HISS gives CdYZn4 (P6/mmm) a V/N of 18.7 Å³ per atom.

r2SCAN+D3(BJ)-ATM gives monoclinic Cu2CdSiS2Te2 (C2, monoclinic) (uniaxial strain ∥ [001]: -2%) a V/N of 22.8 Å³ per atom.

DFT-HSE06 predicts that tetragonal SrIrSn (P4/nmm, tetragonal) has a V/N of 25.6 Å³ per atom.

DFT-r2SCAN predicts that monoclinic V3Zn6Al2Ga (C2/m, monoclinic) has a V/N of 13.7 Å³ per atom.

DFT-r2SCAN gives MgHgZn2O4 (P3m1) a V/N of 13.0 Å³ per atom.

DFT-HSE06 predicts that Ga2AlBSb4 (P3m1) (+1% biaxial strain in the (0001) plane) has a V/N of 26.6 Å³ per atom.

r2SCAN+D3(BJ) predicts that monoclinic In2SiGeS6 (Cm, monoclinic) has a V/N of 22.2 Å³ per atom.

DFT-HSE06 gives hexagonal TiGaB (P-6m2, hexagonal) (ε_biax = +0.5% in the (0001) plane) a V/N of 12.2 Å³ per atom.

optB88-vdW predicts that TaCo2Al (Fm-3m) has a V/N of 13.2 Å³ per atom.

HSEsol predicts that rock-salt TaC (uniaxial strain ∥ [110]: +1.5%) has a V/N of 10.9 Å³ per atom. Experimentally, unstrained TaC (Fm-3m) has a volume of 11.04 Å³/atom (diffraction).

DFT-PBEsol gives triclinic Bi5SbWO12 (P1, triclinic) a V/N of 15.0 Å³ per atom.

DFT-r2SCAN predicts that trigonal MgYNi2Ga2 (P-3m1, trigonal) has a V/N of 16.6 Å³ per atom.